Within v2-sregTM, a neutral Ge vacancy in WTaGe2Si2 [No. 123] (periodic cell with 24 atoms) is found to have a density of states N(E) averaged over approximately EF ± 0.4 eV of 0.395 states/eV per atom.
A Pb dopant on a Ga site in GaFe3 [No. 223] (on 1 of 8 sublattice sites) was studied in r²SCAN, where its density of states N(E) averaged over approximately EF ± 0.4 eV equals 0.529 states/eV per atom, its DOS spin polarization near EF equals -27.26 % and its maximum local spin moment equals 2.604 μ_B.
Within HSE, the (100) surface of EuC2 [I4/mmm] (3.8 Å film) (remark: doubtful) is found to have a calculated VBM–CBM gap of 0.89 eV.
Within HSE, Cu substituting for Cd in Ag2CdSiS4 [Pmn21] (1 in 4) is found to have a calculated max. energy gap near EF of 2.017 eV, a calculated energy of the lowest unoccupied state relative to the highest occupied state of 0.000 eV, a total spin magnetic moment of the cell of 1 μ_B and a maximum local spin moment of 0.370 μ_B. In the lab, undoped Ag2CdSiS4 (Pmn21) shows a band gap of 2.56 eV (powder, diffuse reflectance).
Ti3Te2 [No. 139] was studied in r²SCAN+rVV10 (remark: doubtful: it includes the strain energy of another functional's geometry), where its formation energy per atom equals -0.64 eV/atom.
Within r²SCAN, a (0 0 1) slab of IrTiSc [No. 62] (7.7 Å slab) is found to have a surface energy σ of 1.77 J/m².
Zr2HfS2Se4 [No. 8] was studied in TM, where its reciprocal of the direction-averaged inverse hole effective mass equals 0.305 mₑ.
A (1 1 0) slab of GaInAsSb [No. 17] (8.6 Å slab) was studied in HSE12+SOC, where its valence band maximum below the vacuum level equals 5.16 eV.
Within GGA-PBEsol, a neutral Mo-on-Zr antisite in Ti2ZrMoC4 [R3m] (32-atom cell) is found to have a density of states N(E) averaged over approximately EF ± 0.4 eV of 0.333 states/eV per atom.
Within HSE12s, PdBaGe2 [No. 166] is found to have a calculated VBM–CBM gap of 0.00 eV.
A neutral Ba vacancy in barium hexaboride [No. 221] (Ba-rich case, periodic cell with 56 atoms) was studied in r²SCAN, where its formation enthalpy equals 6.02 eV.
B substituting for In in zinc-blende InP [F-43m] (1 in 16) was studied in TM (remark: doubtful: it includes the strain energy of another functional's geometry), where its substitution energy equals 1.08 eV.
BaAg2GeSeS3 [Cm] was studied in GGA-PBEsol, where its reciprocal of the direction-averaged inverse hole effective mass equals 0.470 mₑ.
A (0 1 0) slab of AlGaAsSb [No. 26] (14.4 Å slab) was studied in WC, where its E_vac − E_CBM equals 4.20 eV.
Within r²SCAN, a (1 0 0) slab of perovskite calcium ferrate(IV) [No. 62] (7.9 Å slab) is found to have a net magnetic moment μ of 0.80 μ_B/atom.
A P dopant on a N site (site 1 of 3) in a sheet of copper(II) tetracyanoborate (on 1 of 8 sublattice sites) was studied in r²SCAN, where its total spin magnetic moment of the cell equals 1 μ_B and its maximum local spin moment equals 0.753 μ_B.
Pd3V2 [No. 139] was studied in HSE (remark: doubtful: it includes the strain energy of another functional's geometry), where its formation energy per atom equals -0.27 eV/atom.
Within GGA-PBEsol, a neutral Co vacancy in CrCoMgS4 [No. 74] (periodic cell with 28 atoms) is found to have a total spin magnetic moment of the cell of 9 μ_B and a maximum local spin moment of 2.279 μ_B.
Within HSE, a neutral Cu-on-Rh antisite defect in AlCuPdRh [No. 216] (32-atom cell, chemical potentials of the pure elements) (remark: doubtful: it includes the strain energy of another functional's geometry) is found to have a formation enthalpy of 0.93 eV.
A neutral Ga-on-Sb antisite defect in gallium antimonide [No. 136] (Ga-rich case, periodic cell with 32 atoms) was studied in LDA (remark: doubtful: it includes the strain energy of another functional's geometry), where its formation enthalpy equals 1.04 eV.
A B dopant on an O site (site 1 of 2) in Ni4CaO8 [No. 166] (on 1 of 16 sublattice sites) was studied in GGA-PBEsol (remark: doubtful: the moment doesn't fit the electron count, so bands are partly filled on this k-mesh), where its density of states N(E) averaged over approximately EF ± 0.4 eV equals 0.537 states/eV per atom, its DOS spin polarization near EF equals 17.21 %, its total spin magnetic moment of the cell equals 8.361 μ_B and its maximum local spin moment equals 1.546 μ_B.
A neutral Bi vacancy in BiY4Te3 [No. 65] (periodic cell with 32 atoms) was studied in r²SCAN, where its density of states N(E) averaged over approximately EF ± 0.4 eV equals 0.551 states/eV per atom.
CrV2Ti2C5 [No. 160] was studied in r²SCAN, where its density of states N(E) averaged over approximately EF ± 0.4 eV equals 0.387 states/eV per atom, its DOS spin polarization near EF equals 14.90 % and its maximum local spin moment equals 1.977 μ_B.
Within HSE, a (1 1 0) slab of Zn2NiFe [No. 123] (7.4 Å slab) is found to have a calculated VBM–CBM gap of 0.00 eV.
Within PET-OMat-S (machine-learned potential), Mo2As3P [P1] is found to have an average volume per atom of 16.6 Å^3/atom.
A (1 0 0) slab of AlInCu2S2Se2 [No. 5] (11.0 Å slab) was studied in r²SCAN+SOC (remark: doubtful: it includes the strain energy of another functional's geometry), where its surface energy σ equals 0.94 J/m².
A (1 0 0) slab of AuKTe2 [No. 127] (8.0 Å slab) was studied in PET-OMAD-S (machine-learned potential), where its surface energy σ equals 0.13 J/m².
Within r²SCAN, a Nb dopant on a Zr site (13-fold site) in Zr3Ge [No. 82] (8.33% Nb-doped) is found to have an a of 11.07 Å, a lattice constant c of 5.444 Å, a ⟨d⟩ from the doped site to its 13 NNs of 3.140 Å and a relative change in volume per atom of -1.589 %.
plutonium tribromide [No. 63] was studied in rVV10 (remark: doubtful), where its density of states N(E) averaged over approximately EF ± 0.4 eV equals 1.224 states/eV per atom and its DOS spin polarization near EF equals 100 %.
A Bi dopant on a Ru site in Al3Ru2 [No. 139] (on 1 of 10 sublattice sites) was studied in r²SCAN-L (remark: doubtful: the average over energy may be far from the value at the Fermi level itself, and can even change the other way), where its density of states N(E) averaged over approximately EF ± 0.4 eV equals 0.299 states/eV per atom.
A Ni dopant on a Fe site in delta-Al3FeSi2 [No. 60] (on 1 of 4 sublattice sites) was studied in GGA-PBEsol (remark: doubtful), where its substitution energy equals 0.51 eV.
La2Co3NiSi4 [C222] was studied in PBEsol+DMFT, where its largest lasting magnetic moment of any d shell in the paramagnetic regime equals 0.476 μ_B and its maximum equal-time d-shell moment equals 1.449 μ_B.